Simulation summary

Task: estimate the derived from the RPA on the volume (on r2SCAN's orbitals) result for Pt2HfSi (Cmcm).
Answer: density calculated in the random-phase approximation 15.65 g/cm3

Q: What does r2SCAN give for BaSO4 (I41/amd)?
A: The net magnetization is 0.00 μ_B/atom.

Task: estimate the r2SCAN result for a (101)-oriented surface of Al4SiC4 (Pnma).
Answer: surface formation energy 2.09 J/m2

Q: What does r2SCAN+U give for Li4Ni3Co(PO4)4 (Pm)?
A: The V/N is 9.9 Å^3/atom.

Task: estimate the r2SCAN result for BaBOF3 (P21/c).
Answer: E_form -3.57 eV atom⁻¹

Q: What does HSE06 give for zinc-blende GaSb?
A: The calculated band gap Eg is 0.77 eV.
In experiments on it, the band gap is 0.8 eV (80 K, optical absorption edge).

Task: estimate the HSE06 result for monoclinic Ga2Se3.
Answer: calculated band gap Eg 2.10 eV
Measurements on it find a band gap of 2.28 eV (optical absorption edge).

Q: What does r2SCAN+rVV10 give for AgGa(SO4)2 (C2/m)?
A: The net magnetization is 0.00 μ_B/atom.

Task: estimate the r2SCAN+U result for Rb2Cu9CdV6O26 (Pm) (remark: the magnetic order is undecided).
Answer: net magnetization 0.02 μ_B/atom

Q: What does G0W0@r2SCAN, before the exciton give for ZnTaO3 (P-1)?
A: The calculated Eg (G0W0, no excitonic correction) is 3.23 eV.

Q: What does r2SCAN give for Y2HfO5 (Cmcm)?
A: The V/N is 15.5 Å^3/atom.

Task: estimate the PBEsol result for Zr3Cr2Ga6 (Pmmn).
Answer: G-modulus 89 GPa and E-modulus 217 GPa

Task: estimate the HSE06 result for mullite-type Bi2Fe4O9.
Answer: net magnetization 0.00 μ_B/atom

Q: What does r2SCAN give for a (11-1)-oriented surface of KCa5Mg5AlSi12O36 (C2) (remark: may be polar)?
A: The surface formation energy is 1.29 J/m2.

Q: What does r2SCAN give for Ba2TiOF6 (Cc)?
A: The V/N is 15.6 Å^3/atom.
Experiment gives it a volume of 15.49 Å³/atom (diffraction).

Q: What does r2SCAN give for RbMgBO3 (P213)?
A: The B0 is 62 GPa.